We ran Boltzmann equation in the hybrid HSE06, with K's mass set to 7 on the potassium iron oxide K2Fe4O7 in No. 162 (temperature: 300, mass of: K, mass: 7.0) (remark: without scattering by spins) and found that its κL along b at 300 K (BTE, HSE06, one element's mass modified) is 5.67 W/(m·K) and its κ_lat,c (300 K, BTE, HSE06, mass substitution on one element) is 4.16 W/(m·K). We ran r²SCAN on trirutile ZnTa2O6 and found that its calculated bandgap energy is 3.45 eV. In the lab, ZnTa2O6 (Pbcn) shows a band gap of 4.36 eV. We ran Boltzmann equation in r²SCAN, with Hf's mass set to 47.9 on orthorhombic CaHfO3 in Pnma (temperature: 300, mass of: Hf, mass: 47.9) and found that its directionally averaged κL at 300 K from the r2SCAN phonon BTE with one element's mass altered is 6.18 W/(m·K), its largest principal value of the r2SCAN BTE lattice thermal conductivity tensor at 300 K with the mass of one element artificially altered is 6.60 W/(m·K), its κ_lat along the lowest-conductivity axis (T = 300 K, BTE, r²SCAN, mass of one atomic species changed) is 5.54 W/(m·K), its ratio of maximum to minimum directional lattice thermal conductivity at 300 K from the Boltzmann transport equation with r2SCAN and an altered atomic mass for one element is 1.19, its orientationally averaged lattice thermal conductivity κl at 300 K with monoisotopic elements and mass substitution on one species (Peierls–Boltzmann equation, r2SCAN) is 6.23 W/(m·K) and its mean phonon Γ/ω at 300 K (r2SCAN BTE, atomic mass of one species altered) is 2.15 %. When the lead europium iodide Pb2EuI6 in No. 162 is calculated with r²SCAN+rVV10, the formation enthalpy is -1.10 eV per atom. When the lanthanum iridium arsenide LaIrAs in No. 109 is calculated with r²SCAN+rVV10, the mass per unit volume is 10.26 g/cc, the signed distance to the hull of all other phases (positive above) is 66 meV atom⁻¹, the E_coh is 6.12 eV per atom and the electronic density of states at the Fermi level N(EF) is 0.51 per eV per atom. When the strontium lanthanum telluride SrLa2Te3 in No. 164 is calculated with the bands' velocities (r²SCAN, with PBEsol's spin-orbit correction), the ħω_p (r2SCAN, incl. any SOC correction) is 2.56 eV. When PtSeS in No. 156 is calculated with TASK, the calculated offset of the lowest direct gap above the band gap from the TASK meta-GGA is 0.47 eV. We ran r²SCAN on Ti8C3N4 in R-3m and found that its net magnetic moment μ is 0.00 μ_B/atom. When Tl5SbO5 in No. 36 is calculated with r²SCAN, the volume per atom is 20.4 Å³/atom. Experimentally, it has a volume of 19.52 Å³/atom (diffraction). We ran HSEsol on Cd2Zn2TeSe3 in C2 and found that its calculated bandgap energy is 1.68 eV. When BaGa2GeSe6 in No. 1 (temperature: 300) is calculated with GGA-PBEsol, the lattice thermal conductivity along the most conductive direction at 300 K from the Boltzmann transport equation with PBEsol is 0.71 W/(m·K), the directionally averaged isotopically pure lattice thermal conductivity κ_lat at 300 K from the Boltzmann transport equation with the PBEsol functional is 0.62 W/(m·K), the four-phonon scattering fraction for heat-carrying phonons at 300 K (BTE, PBEsol) is 13.6 %, the PBEsol BTE phonon MFP at 50% thermal conductivity accumulation at 300 K is 10.7 nm, the κL along a at 300 K (PBEsol, phonon BTE) is 0.61 W/(m·K) and the b-axis lattice thermal conductivity κ_lat at 300 K (PBEsol, phonon BTE) is 0.61 W/(m·K). As measured, BaGa2GeSe6 (R3) has a thermal conductivity of 0.63 W/(m K) (in the basal plane, 298 K). We ran r²SCAN on BaBS3 in P21/c and found that its formation enthalpy is -1.31 eV per atom. We ran r²SCAN on Ag2CuAsSe4 in No. 82 and found that its formation enthalpy is -0.14 eV per atom. When Ca2ZnAsN in No. 11 is calculated with r²SCAN+rVV10, the mass per unit volume is 4.03 g/cc, the signed distance to the hull of all other phases (positive above) is -36 meV atom⁻¹ and the E_coh is 3.87 eV per atom. When the (10-3) surface plane of magnesium zinc selenide Mg4ZnSe5 in No. 4 is calculated with r²SCAN, the specific surface energy is 0.47 J/m2. When monoclinic ZrO2 in No. 14 is calculated with r²SCAN, the static k value is 20.1. When it is measured, the static permittivity is 25 (monoclinic). We ran r²SCAN on intermetallic Gd2Ni7 in No. 166 and found that its mass per unit volume is 9.59 g/cc, its signed distance to the hull of all other phases (positive above) is -2 meV atom⁻¹, its E_coh is 4.82 eV per atom and its electronic density of states at the Fermi level N(EF) is 0.78 per eV per atom. We ran r²SCAN on the calcium palladium arsenide Ca2Pd4As3 in No. 119 and found that its formation enthalpy is -0.86 eV per atom. We ran strained cells' levels (r²SCAN, without spin-orbit coupling) on Cd2Zn2Te3S in No. 5 and found that its electron deformation potential is 5.4 eV. When the (101) surface of Li2EuSiS4 in I-42m is calculated with r²SCAN, the specific surface energy is 0.62 J/m2. When YZnAsO in No. 129 is calculated with HSE06, the calculated minimum direct energy gap is 1.81 eV. Experimentally, it has a band gap of 1.9 eV (optical). We ran r²SCAN on the (20-21) surface of Ba3GaN3 in P63/m and found that its specific surface energy is 0.53 J/m2. When SrLa4Te5 in I4/m (spin-orbit: if heavy) is calculated with the bands' velocities (r²SCAN, with PBEsol's spin-orbit correction), the ħω_p (r2SCAN, incl. any SOC correction) is 3.90 eV. We ran HSE06, on the structure from r²SCAN, of the electrons alone, at long wavelengths on the zinc tantalum oxide Zn4Ta2O9 in No. 165 and found that its HSE06 birefringence is 0.072 and its HSE06 refractive index is 2.044. When CaRu2IrB2 in Cmmm is calculated with r²SCAN, the formation enthalpy is -0.43 eV per atom. We ran r²SCAN+rVV10 on ZrRhCu2 in Pmmn and found that its net magnetic moment μ is 0.00 μ_B/atom. When Sr4Te3 in R-3m is calculated with r²SCAN, the formation enthalpy is -1.70 eV per atom. We ran r²SCAN on the (021) surface plane of intermetallic LaFe2Al10 in No. 63 and found that its specific surface energy is 1.33 J/m2. When the lithium niobium boride LiNb2B6 in No. 191 is calculated with r²SCAN+rVV10, the signed spin polarisation of the current (majority +, minority −) is 0.00 %, the RMS Fermi velocity vF,rms is 6.01 10⁵ m/s, the minimum plasma frequency over all directions is 3.98 eV, the resistivity × mean free path (ρλ) is 14.1 10⁻¹⁶ Ω m², the ρλ along the best axis is 12.7 10⁻¹⁶ Ω m² and the ρ0λ along the worst transport axis is 18.0 10⁻¹⁶ Ω m². We ran HSE06 on Cs2Zn3SnP4 in C222 and found that its calculated bandgap energy is 0.86 eV. When the barium tin antimonide Ba4SnSb in No. 141 is calculated with r²SCAN, the volume per atom is 48.2 Å³/atom. When Zn3TeS2 in No. 44 is calculated with r²SCAN, the volume per atom is 22.3 Å³/atom.